With HSE06@PBE, we obtain for TaNbO5 (space group P2_1/m, no. 11) a calculated band gap of 3.74 eV. Calculations on Mo2SeTe3 (space group P3m1, no. 156) with PBE+D3(BJ) yield a calculated band gap of 0.44 eV. Calculations on AlInN2 (space group P4/mmm) with SCAN yield a calculated band gap of 1.54 eV. Experimentally, Al0.5In0.5N (alloy, wurtzite, P63mc) has an optical gap of 2.56 eV (film, sputtered on sapphire, degenerate n-type 10^20-10^21 cm-3, Burstein-Moss shifted). Calculations on Mg3Cd3SeTe5 (space group P3m1, no. 156) with LDA yield a calculated band gap of 0.53 eV. With r2SCAN+rVV10, we obtain for CaAgO2 (space group Cmme, no. 67) a calculated band gap of 0.00 eV. Calculations on K2Bi4S7 (space group C2/c, no. 15) with HSE06@PBE yield a calculated band gap of 2.05 eV. With HSE06@PBE, we obtain for GeSiO4 (space group Cmmm, no. 65) (+1.2% uniaxial strain along [001]) a calculated band gap of 4.91 eV. Calculations on MgZn3O4 (space group I-42m, no. 121) (-1.5% biaxial strain in the (100) plane) with HSE06@PBE yield a calculated band gap of 2.99 eV. Experimentally, Mg0.25Zn0.75O (alloy, wurtzite, P63mc) has a band gap of 3.8 eV (film, 300 K, optical absorption). With GFN1-xTB (tight binding), we obtain for Mo2S3Se (space group P3m1) (remark: doubtful: it relaxed to a cell whose proportions differ from the given one's by over 8%) a calculated band gap of 0.75 eV. Experiment gives Mo2S3Se (alloy, P63/mmc) an optical gap of 1.79 eV (1 layer, photoluminescence). With HSEsol, we obtain for HfSnS2Se2 (space group Pm) (remark: doubtful: the gap is so narrow that the bands may be crossed or inverted) a calculated band gap of 0.12 eV. With HSE06@PBE, we obtain for Li5SbO5 (space group C2/m) a calculated band gap of 4.77 eV. With r2SCAN+rVV10, we obtain for PbGe2SnTe5 (space group P3m1, no. 156) (at 1 GPa) a calculated band gap of 0.00 eV. With HSE06@PBE, we obtain for MgBrI (space group P3m1, no. 156) (+0.8% uniaxial strain along [11-20]) a calculated band gap of 4.16 eV. With optB88-vdW, we obtain for MoReS3Se (space group Pmm2, no. 25) (+0.8% uniaxial strain along [010]) a calculated band gap of 0.00 eV. Calculations on InAl3As4 (space group Pm, no. 6) with PBE+D3 yield a calculated band gap of 1.00 eV. Calculations on Si2GeC (space group P3m1) with r2SCAN+SOC yield a calculated band gap of 0.00 eV.